rhombohedral Zr2Ir3In2 (R-3m, No. 166) / r2SCAN+SOC / volume per atom 19 Å³/atom
orthorhombic AuAlS2 (Ibam, No. 72) / rev-vdW-DF2 / volume per atom 21 Å³/atom
tetragonal SrRh2As2 (I4/mmm, No. 139), under uniaxial strain of +3.6% in the [001] direction / OFR2 / volume per atom 20 Å³/atom
AgCuSi (F-43m) / SCAN+rVV10 / volume per atom 16 Å³/atom
rhombohedral Sn9Si (R3m, No. 160), (0001) in-plane biaxial strain of +1% / HSE06 hybrid DFT / volume per atom 34 Å³/atom
tetragonal KNaTl2Si2 (P4mm, No. 99) / PET-OMat-S (machine-learned potential) / volume per atom 29 Å³/atom
rhombohedral Nb2GaAl3 (R-3m, No. 166) / r2SCAN meta-GGA / volume per atom 16 Å³/atom
rhombohedral LaCuO3 / AM05 / volume per atom 11 Å³/atom [observed: volume = 11.54 Å³/atom (diffraction)]